Computed values

Task: estimate the DFT (r2SCAN) result for Fe6GeSb3 (R3m).
Answer: elongation of the equilibrium crystal shape 1, degree of flatness of the equilibrium particle shape 1.32, Wulff area ratio A_{hkl}/A_total for the dominant form 55 %, area-weighted mean surface energy from the Wulff construction 0.71 J m⁻², 5 nm particle formation energy 0.172 eV atom⁻¹ and sphericity of the Wulff shape 0.86

Q: What does r2SCAN+rVV10 give for ZnSe (P-3m1)?
A: The incompressibility is 29 GPa.
In experiments on ZnSe (F-43m), the bulk modulus is 62.4 GPa.